First-principles data

Ni6Au2Pd3Mn in Pmm2 by r²SCAN -> calculated VBM–CBM gap 0.00 eV
Ga4Ag2As2Se3S in C2 by WC (remark: doubtful: it includes the strain energy of another functional's geometry) -> E_form -0.37 eV per atom
PtNiRh3Ir2 in P-1 by HSE -> D(E) averaged from about 0.4 eV below to about 0.4 eV above E_F 0.876 states/eV per atom, mixing energy relative to Ir2Rh3Pt2 and Ir2Rh3Ni2 in the C2/m structure -5.423 meV atom⁻¹
ZnNiCoGe in F-43m by BEEF-vdW -> D(E) averaged from about 0.4 eV below to about 0.4 eV above E_F 0.615 states/eV per atom, near-E_F spin polarization -19.03 %, largest local magnetic moment (spin contribution) 0.667 μ_B
Fe2CsSe3 in Cmcm by r²SCAN -> D(E) averaged from about 0.4 eV below to about 0.4 eV above E_F 0.519 states/eV per atom, near-E_F spin polarization 48.48 %, largest local magnetic moment (spin contribution) 2.321 μ_B; vs lab value: ordered moment = 1.705 μB (single crystal, for Fe, 4 K, single-crystal neutron diffraction)
CrWN2 in Cm, Mo substituting for W, 1 in 8 by HSE (remark: doubtful: it includes the strain energy of another functional's geometry) -> substitutional energy -0.24 eV
Ba2CdAsBi(110) surface in Cmc21, d_slab = 18.3 Å by r²SCAN -> valence band maximum below the vacuum level 2.63 eV
BaCa2Ti3F18 in Immm by r²SCAN -> V/N 19.1 Å3/atom
Al4Fe3 in C2/m by GGA-PBEsol -> net magnetic moment μ 0.68 Bohr magnetons per atom
HfZrTi2Si8 in Pm by r²SCAN -> D(E) averaged from about 0.4 eV below to about 0.4 eV above E_F 0.258 states/eV per atom
Fe4TaSc in F-43m, neutral Fe_Sc, 24-atom host supercell, chemical potentials taken from the elemental phases by r²SCAN -> defect formation enthalpy ΔH_f 0.68 eV
AuLa2(001) surface in Pnma, d_slab = 18.8 Å by PET-OMAD-S (machine-learned potential) -> surface energy σ 0.77 J/m2
WMoSr4O8 in Cmmm by TM -> D(E) averaged from about 0.4 eV below to about 0.4 eV above E_F 0.296 states/eV per atom, near-E_F spin polarization -36.55 %, largest local magnetic moment (spin contribution) 1.515 μ_B
Zn2MgSrGe2, (11-20) surface slab, thickness: approx. 9 Å, indexing: ordered cell, substitution: Cd for outermost Zn by DFT-LDA (remark: doubtful) -> work function φ 3.45 eV
Ti5Si(100) surface in Cmmm, d_slab = 9.8 Å by GGA-PBEsol -> D(E) averaged from about 0.2 eV below to about 0.2 eV above E_F 1.418 states/eV per atom
ReLi5N4(010) surface in Pmmn, d_slab = 13.4 Å by r²SCAN -> electron affinity 1.36 eV
In5AlP3Sb3 in Cm, neutral P-on-In antisite (site 3 of 5), 36-atom cell, from the pure elements by GGA-PBEsol -> defect formation enthalpy ΔH_f 1.73 eV
AgCoRuNb in Pmmm by r²SCAN -> E_form 0.13 eV per atom
PtHfSe2Te2 in Cm, freestanding sheet, 2-layer stack by BEEF-vdW (remark: doubtful) -> electron affinity 5.08 eV
ScV3B8 in P6/mmm, neutral B vacancy (site 2 of 2), 48-atom cell by HISS -> D(E) averaged from about 0.4 eV below to about 0.4 eV above E_F 0.227 states/eV per atom
Pt4TiSe5Te5 in P3m1, P_Te (site 2 of 5), x_P = 6.67% by r2SCAN+D3(BJ) (remark: doubtful) -> net μ_spin per cell 0.526 μ_B
RhNiF6(11-20) surface in P312, d_slab = 9.5 Å by HSE -> largest local magnetic moment (spin contribution) 1.882 μ_B
YLaSiO5 in Pc, Sb_Si (site 1 of 2), substitution level 1/4 by optB86b-vdW -> calculated largest energy gap near the Fermi level 2.139 eV, calculated energy separation between the highest filled and lowest empty states 0.429 eV
ScSr2SbO6 in C2/m, neutral Vac_O (5-fold site), supercell of 30 atoms by HSE -> calculated largest energy gap near the Fermi level 3.943 eV, calculated energy separation between the highest filled and lowest empty states 3.943 eV